First-principles data

PET-OMAD-S (machine-learned potential) gives pseudowollastonite-type strontium metasilicate (+1.6% biaxial strain in the (100) plane) (remark: without LO-TO splitting) a top optical phonon of 1096 cm-1.
r2SCAN gives Zn3CdSTe3 in Cm an energy of formation of -0.63 eV/atom.
r2SCAN gives Al2NP in R3m (remark: without LO-TO splitting) a top optical phonon of 662 cm-1.
SevenNet-l3i5 (machine-learned potential) gives GePb2SSe2 in Imm2, no. 44 (remark: without LO-TO splitting) a top optical phonon of 179 cm-1.
Experiment gives Mo (Im-3m) a product of resistivity and mean free path of 6.2 10⁻¹⁶ Ω m² (film, 295 K, by Fuchs' model, Fuchs-Sondheimer fit of resistivity against thickness). Experiment gives unstrained Mo (Im-3m) a plasma energy of 7.2 eV (295 K, Drude fit), a plasma energy of 5.78 eV (from infrared Drude fit, optical) and a plasma energy of 7.46 eV (Drude fit by eye to infrared optical constants). LAK predicts that molybdenum (+3% uniaxial strain along [001], other dimensions held) has a density of states within about 0.2 eV of the Fermi level of 0.556 states/eV per atom, a mean Fermi velocity of 7.891 10⁵ m/s, a Drude plasma energy (mean over directions) of 7.753 eV, a Drude plasma energy (in the basal plane) of 7.774 eV, a Drude plasma energy (along c) of 7.709 eV and a resistivity times mean free path, ρλ (mean over directions) of 7.258 10⁻¹⁶ Ω m².
r2SCAN predicts that Ga6InSb7 in R3m, no. 160 has an energy of formation of -0.22 eV/atom.
PBEsol gives CsLaSe2 in R-3m, no. 166 a static permittivity of 12.9.
HSE06 predicts that RbAgNa2SeS in Imm2 has an energy of formation of -0.78 eV/atom.
PET-MAD-S 1.6 (machine-learned potential) gives ordered CdS0.5Se0.5 in I4_1/amd, no. 141 (at 2 GPa) a lowest optical phonon at the zone centre (negative if imaginary) of 50.55 cm⁻¹.
r2SCAN predicts that Rh3V2 in Immm, no. 71 (at 16 GPa) has a volume of 12.8 Å³/atom.
LDA gives Au5In in P-6m2, no. 187 a density of states within about 0.2 eV of the Fermi level of 0.282 states/eV per atom.
When unstrained NbPO5 (P4/n) is measured, the volume is 11.97 Å³/atom (298 K, diffraction). r2SCAN gives high-temperature tetragonal niobium oxyphosphate (+1.6% biaxial strain in the (100) plane) a volume of 12.5 Å³/atom.
PBEsol predicts that GeMgN4Sc2 in I-42m, no. 121 (on the lattice of MgSc2SiN4) has a static permittivity of 10.9.
HSE06 predicts that SrCO3 in R3m has a calculated band gap of 6.27 eV.
PBEsol predicts that CdO6TeTi in P312, no. 149 has a volume of 12.3 Å³/atom.
r2SCAN gives AlBr6Cs2Na in Fm-3m, no. 225 an energy of formation of -1.83 eV/atom.